Formula  Space group  Case  Method  Remark  Result  experiment
Rb<sub>3</sub>Lu<sub>5</sub>Ta<sub>2</sub>O<sub>14</sub>  #63  -  r2SCANh  -  theoretical minimum vertical gap between the valence and conduction bands 5.18 eV; crystallographic density D<sub>x</sub> 6.47 g/cm3; E<sub>hull</sub> (compound itself excluded from the hull) 92 meV per atom  -
Tl<sub>2</sub>MgGeSe<sub>4</sub>  #15  (11-2) surface plane  r2SCAN+rVV10  perhaps lowered by a distortion  specific surface energy 0.3 J/m²  -
MgSb<sub>2</sub>Te<sub>4</sub>  #166  temperature: 600, bands: hse06, carriers: holes, doping: 19  strained cells' levels (r2SCAN, without spin-orbit coupling)  -  hole deformation potential 5.5 eV  -
CsScHf<sub>3</sub>O<sub>8</sub>  #8  (20-1) surface plane  r²SCAN  may be polar  specific surface energy 1.5 J/m²  -
Fe<sub>5</sub>RuBe<sub>4</sub>Si<sub>6</sub>  #139  -  r²SCAN  -  magnetic moment per atom 0.0 Bohr magnetons per atom  -
CsCu3S2  P-3m1  temperature: 900, bands: hse06, carriers: holes, doping: 19  strained cells' stresses (r2SCAN)  -  longitudinal modulus M passed to AMSET 31 GPa  -
Bi2O3  Pnma  -  r2SCAN+rVV10  -  K<sub>0</sub> 31 GPa  Bi2O3 (alpha, monoclinic, P21/c): bulk modulus 85.4 GPa (powder, 300 K, high-pressure synchrotron XRD)
LiCaInP<sub>2</sub>  #156  temperature: 300  Boltzmann equation in PET-MAD, on a structure that the potential relaxed and DFT didn't  -  directionally averaged lattice contribution to the thermal conductivity at 300 K (MLFF + BTE) 5.78 W/(m K); κ<sub>ph</sub> at 300 K along the most thermally conductive direction, from the BTE using a machine learning potential (MLP) 6.43 W/(m K); phonon thermal conductivity κ<sub>ph</sub> in the direction where it is lowest, from the Boltzmann equation with an ML potential at 300 K 4.48 W/(m K); κ<sub>L</sub>,max/κ<sub>L</sub>,min at 300 K (MLIP, BTE) 1.44; MLIP-BTE average κ<sub>lat</sub> at 300 K with no isotope scattering 5.81 W/(m K); mean frequency-normalised phonon linewidth at 300 K from MLIP-based Boltzmann transport 1.69 %  -
(PH4)Cl·3HF  R3  -  evGW0 from r2SCAN  -  minimum vertical QP gap in eigenvalue-only self-consistent GW with fixed W (evGW0) 9.86 eV  -
Hf<sub>3</sub>S  #63  -  Eliashberg theory (on r2SCAN's linear response, with PBEsol's spin-orbit correction)  -  clean-limit coherence length (r2SCAN, with any SOC correction) 129 nm; r2SCAN λ⟨ω²⟩ with spin-orbit correction where applied 145 meV²; Allen-Dynes logarithmic average frequency ω<sub>ln</sub> (r2SCAN, any SOC correction included) 10.3 meV  -
Ca<sub>3</sub>HgO<sub>4</sub>  #148  -  r²SCAN  -  magnetic moment per atom 0.0 Bohr magnetons per atom  -
BaNbO<sub>2</sub>N  #26  -  r2SCANh  -  theoretical bandgap 2.8 eV  BaNbO2N (alloy, Pm-3m): band gap 1.8 eV (optical absorption edge)
ThNi<sub>2</sub>Si<sub>2</sub>  #139  -  GGA-PBEsol  -  K<sub>0</sub> 165 GPa  -
NaMg4V3O12  I-42d  (102) surface  r²SCAN  -  specific surface energy 1.1 J/m²  -
FeB-type hafnium monoboride  -  spin-orbit: if heavy  the Boltzmann equation for a metal (on r2SCAN's electron-phonon coupling, with PBEsol's spin-orbit correction)  -  electron-phonon resistivity ρ<sub>e</sub>-ph at T = 300 K 17.77 μΩ·cm; phonon-limited resistivity at 300 K along the most conductive direction (r2SCAN, with any spin-orbit correction) 11.10 μΩ·cm; r2SCAN electrical resistivity anisotropy ratio (max/min, including any SOC correction) 2.34; electronic mean free path ℓ at T = 300 K from r²SCAN, with any spin–orbit coupling correction included 7.0 nm; τ<sub>Drude</sub> (300 K, r2SCAN, SOC-corrected where applicable) 11.9 fs; r2SCAN resistivity of a square wire of width 8 nm at 300 K, including any spin-orbit correction 17.0 μΩ·cm  -
Ac<sub>2</sub>CuSbSe<sub>5</sub>  #62  -  r2SCAN, of the electrons alone, at long wavelengths  -  index of refraction 3.349; birefringence 0.239  -